Computed values

Calculations on a neutral arsenic monovacancy (next to 1 B) in As3B4Ga2Sb3 (P3m1) (36-site supercell) with PBEsol yield a largest on-site spin moment of 0.192 μ_B.

Calculations on Cl6Mn2Pb(11-20) surface (P-31m) (slab thickness = 9.7 Å) with HSE12s yield a largest on-site spin moment of 4.668 μ_B.

Calculations on Zr2TiVS8 (P-3m1) with r²SCAN+D3(BJ) yield a largest on-site spin moment of 1.262 μ_B.

Calculations on an arsenic atom occupying an oxygen lattice site (3-fold site) in M-type O4TaY (1 out of 16) with r2SCAN (remark: doubtful: differences from other cells or methods may come from unequal k-meshes, smearings or other settings) yield a largest on-site spin moment of 0.323 μ_B.

With PBEsol, we obtain for a neutral uranium-on-iridium antisite (next to 6 Sn and 3 U) in IrSnU (P-62m) (27-site supercell) (remark: doubtful: the result may have an error that comes from the set-up or the analysis) a largest on-site spin moment of 1.784 μ_B.

With PBEsol, we obtain for P substituting for S (next to 1 Ba and 5 Sr) in BaSr3S4 (Cmmm) (1 in 16) (remark: doubtful: two programs disagree under PBEsol) a largest on-site spin moment of 0.609 μ_B.

With LDA, we obtain for Co2Se2Tl(101) surface (I4/mmm) (slab thickness = 3.6 Å) (remark: doubtful) a largest on-site spin moment of 0.001 μ_B.

With HSEsol, we obtain for Li2N2U(11-20) surface (P-3m1) (slab thickness = 3.4 Å) a largest on-site spin moment of 1.670 μ_B.

Calculations on FeRbSe2 (C2/c) with PBEsol yield a largest on-site spin moment of 2.743 μ_B. In the lab, FeRbSe2 (C2/c) shows an ordered moment of 2.66 μB (for Fe, moment perpendicular to chain).

Calculations on the (001) surface of TiVO4 (C2/m) (6.2 Å film) with PBEsol+SOC yield a largest on-site spin moment of 0.880 μ_B and a maximum on-site orbital magnetic moment (absolute value) of 0.010 μ_B.

Calculations on AlFeO4(110) surface (I4_1md) (slab thickness = 8.7 Å) with HSE06 (remark: not the ground state) yield a largest on-site spin moment of 2.749 μ_B.

Calculations on CoMg4NiSc4 (Cmmm) with PBEsol (remark: doubtful) yield a largest on-site spin moment of 0.241 μ_B.

Calculations on Cr2Mg2O7(110) surface (C2/m) (slab thickness = 4.9 Å) with LDA yield a largest on-site spin moment of 0.947 μ_B.

With HSE06, we obtain for ordered MgW0.5Mo0.5O3 (R3) a largest on-site spin moment of 2.385 μ_B.

Calculations on O4TaTi(001) surface (P2/c) (slab thickness = 10.0 Å) with r2SCAN yield a largest on-site spin moment of 0.789 μ_B.

With BLYP, we obtain for LiMnO2 (Fddd) a largest on-site spin moment of 3.334 μ_B. Experimentally, LiMnO2 (Pmmn) has an ordered moment of 3.69 μB (for Mn, at 11 K, by neutron diffraction, on a powder).